## Co5Pd3 (R3m)
DFT (r2SCAN) results
DOS near EF (about ±0.2 eV): 0.842 states/eV per atom
near-EF spin polarization: -66.77 %
highest spin moment of any atom: 2.159 μ_B

## InAl3As3Bi (Amm2, no. 38)
hybrid DFT (HSE06) results
electron band mass: 0.09 m₀

## WNi7 (Fm-3m)
OFR2 results
net spin moment: 0.19 Bohr magnetons per atom

## TaTi2S2Se4 (Cm, no. 8), in the TaSn2S2Se4 lattice
DFT-PBEsol results
net spin moment: 0.09 Bohr magnetons per atom

## hcp Ta (P63/mmc, no. 194)
DFT (r2SCAN) results
cell volume per atom: 18.5 Å^3/atom
experiment: Ta (P-421m): volume 18.34 Å³/atom (diffraction)

## TiPtSe2Te2 (P3m1, no. 156), +3% axial strain in the [1-100] direction
HSE06+D3(BJ) results
DOS near EF (about ±0.2 eV): 0.149 states/eV per atom

## KYNb2O6 (I-42m)
DFT-PBEsol results
DOS near EF (about ±0.2 eV): 0.376 states/eV per atom

## ordered Si0.5Sn0.5 (P63mc, no. 186)
HSE06@PBE results
theoretical smallest valence-to-conduction band gap at the same k-point: 0.689 eV

## BAl4N2P3 (I-4m2, no. 119)
DFT (r2SCAN) results
cell volume per atom: 14.2 Å^3/atom

## HgAg4As2 (R-3m, no. 166)
MS-PBEl results
remark: doubtful: it includes the strain energy of another functional's geometry
enthalpy of formation: 0.15 eV atom⁻¹

## C6Al2Cl10N2S4 (P-1)
HSE06+D3 results
theoretical band gap: 1.51 eV

## YIrAgAl5 (C2/m, no. 12), +2% axial strain in the [010] direction
DFT (r2SCAN) results
cell volume per atom: 18.3 Å^3/atom

## CBrN (Pmmn, no. 59)
HSE06+D3 results
remark: doubtful
hole conductivity effective mass (directional harmonic mean): 1.930 m₀

## ScHfCoNi (F-43m, no. 216)
DFT (r2SCAN) results
DOS near EF (about ±0.2 eV): 0.798 states/eV per atom
Fermi velocity averaged over the Fermi surface: 4.237 10⁵ m/s

## Hf2IrGe2 (P4/mbm, no. 127)
DFT-PBEsol results
enthalpy of formation: -0.78 eV atom⁻¹

## RuGaC (P21/m, no. 11)
DFT (r2SCAN) results
enthalpy of formation: 0.45 eV atom⁻¹